According to r2SCAN, intermetallic TaNi₇ [Fm-3m] has a D(E) averaged from about 0.2 eV below to about 0.2 eV above EF of 0.858 states/eV per atom, a degree of spin polarisation around EF of -77.54 % and a maximum local spin moment of 0.990 μ_B.

At the r2SCAN level, intermetallic Mn₁₄FeGa [Amm2] (remark: doubtful) shows a calculated bandgap energy of 0.00 eV.

According to MACE-MPA-0 (machine-learned potential), Ti₂MnPt₂CuGa₂ [P-4m2] (remark: without LO-TO splitting) has a highest Γ-point phonon frequency of 231 cm⁻¹.

At the r2SCAN level, intermetallic PuIn₃ [P4/mmm] (remark: not the ground state) shows a D(E) averaged from about 0.4 eV below to about 0.4 eV above EF of 0.941 states/eV per atom and a maximum local spin moment of 5.243 μ_B.

At the PBEsol level, Cs₃Ag₂Cl₃IBr [I-4m2] shows a calculated minimum direct band gap of 2.523 eV.

According to r²SCAN+D3(BJ), C20H12As4S4 [C2/c] has a ρ of 2.080 g/cm3, a ⟨dNN⟩ of 1.344 Å, a b-axis length of 9.340 Å, a c of 20.20 Å, a cell angle beta (conventional cell) of 101.6 ° and an As-site bond distance averaged over the first neighbor shell of 1.887 Å.

According to EAM (force field), intermetallic Co₂Pd₃Ni [C2/m] has a lowest zone-center optical phonon frequency (negative if imaginary) of 103.8 cm⁻¹.

According to HSE03, Lu₈AsP₃Sb₄ [I4/mmm] has a calculated bandgap energy of 0.00 eV.

According to PBEsol, intermetallic IrCo₃Ag [R3m] has a degree of spin polarisation around EF of -33.48 % and a maximum local spin moment of 1.682 μ_B.

According to r2SCAN, intermetallic BaSrRhPb [R3m] (remark: doubtful) has a mean carrier speed at the Fermi energy of 3.166 10⁵ m/s.

At the LDA level, PbSe2 [Pnma] (remark: doubtful: it includes the strain energy of another functional's geometry) shows a ΔHf of -0.19 eV atom⁻¹.

According to PBEsol, CoPt [P-3m1] (-0.5% biaxial strain in the (0001) plane) has a magnetic moment of 1.03 μB/atom. Experimentally, unstrained CoPt (P4/mmm) has a net moment of 1.2 μB/atom.

At the LDA level, WTiS₂Se₂ [P-6m2] (remark: doubtful: the average over energy may be far from the value at the Fermi level itself, and can even change the other way) shows a D(E) averaged from about 0.2 eV below to about 0.2 eV above EF of 0.396 states/eV per atom.

According to rev-vdW-DF2, molybdenum vanadium rhenium telluride (Mo₂VReTe₈) [Imm2] (biaxial ε∥ = +1%, (010) plane) has a cell volume per atom of 25.5 Å³/atom.

According to PET-OMat-S (machine-learned potential), intermetallic Sr₂PdGa₃ [Fmmm] has a ΔHf of -0.56 eV atom⁻¹.

At the PET-OMat-S (machine-learned potential) level, CoPtNi4 [Pm] shows a bulk modulus B0 of 200 GPa.

According to r²SCAN+SOC, AuSi₄Sb₂ [C2/m] (biaxial ε∥ = -1%, (001) plane) has a D(E) averaged from about 0.2 eV below to about 0.2 eV above EF of 0.275 states/eV per atom.

According to HSE06, K2Ti4O9 [C2/m] (+2.4% uniaxial strain along [010], other dimensions held) has a ⟨dNN⟩ of 1.949 Å, a distance from potassium to the closest atom in its first coordination shell of 2.721 Å and a longest K bond length in the first coordination shell of 3.589 Å.

According to r2SCAN, hafnium titanium carbide (HfTi₂C₄) [Immm] has a D(E) averaged from about 0.2 eV below to about 0.2 eV above EF of 0.288 states/eV per atom, a shear modulus (VRH average) of 110.5 GPa, an E_Hill of 290.1 GPa, a Poisson's ratio νH in the Hill approximation of 0.312, an isotropic aggregate VP of 7.087 km s⁻¹ and a vt (polycrystal) of 3.701 km s⁻¹.

According to HSE06+D3, C6Cl4O2 [P21/c] (+3% biaxial strain in the (001) plane) has a longest Cl bond length in the first coordination shell of 1.686 Å and a lattice strain Δd/d0 of the (001) planes of -2.924 %.

At the r2SCAN level, gold gallium germanide (Au₂GaGe₂) [Cmc2₁] shows a D(E) averaged from about 0.2 eV below to about 0.2 eV above EF of 0.253 states/eV per atom, a shear modulus (VRH average) of 23.63 GPa, an E_Hill of 64.77 GPa, a Poisson's ratio νH in the Hill approximation of 0.370, an isotropic aggregate VP of 3.432 km s⁻¹ and a vt (polycrystal) of 1.558 km s⁻¹.

At the LDA level, cobalt germanide (Co₃Ge) [Fm-3m] shows a magnetic moment of 0.88 μB/atom.

At the HSE06 level, La₂SSe₂ [C2/m] shows a calculated bandgap energy of 2.66 eV.

At the r²SCAN+rVV10 level, intermetallic Ag₅Ni₃ [P2/m] shows a ΔHf of 0.21 eV atom⁻¹.

At the PET-OMat-S (machine-learned potential) level, MoPd3Ni [C2/c] (remark: without LO-TO splitting) shows a highest Γ-point phonon frequency of 237 cm⁻¹.

At the MS-PBEl level, NpIr2Si2 [P4/nmm] (+0.75% uniaxial strain along [001]) (remark: not the ground state) shows a D(E) averaged from about 0.2 eV below to about 0.2 eV above EF of 1.001 states/eV per atom, a degree of spin polarisation around EF of 53.73 %, a maximum local spin moment of 3.423 μ_B, a strain energy of 0.598 meV/atom and a uniaxial stress (tension positive) of 1.591 GPa.

According to HISS+SOC, rutile NbO₂ [P4₂/mnm] has a calculated bandgap energy of 0.00 eV. Experiment gives NbO2 (I41/a) a band gap of 0.88 eV.

According to HSE03, Mg₂Pd₂TeSeO₁₂ [C2] has a calculated bandgap energy of 3.21 eV.

At the PBEsol+DMFT level, Pd5Ag2Sb [I4/mmm] shows a calculated bandgap energy of 0.00 eV.

According to LDA, CrIrTe [Cmcm] has a ΔHf of -0.23 eV atom⁻¹.

According to PBEsol, NdAlSi2 [P-3m1] has a cell volume per atom of 20.0 Å³/atom.

At the GLLB-SC level, barium zirconium oxide (BaZrO₃) [I4/mcm] shows a calculated minimum direct band gap of 6.212 eV. Measurements on BaZrO3 (cubic perovskite, Pm-3m) find a smallest direct gap of 5.3 eV (Γ-Γ).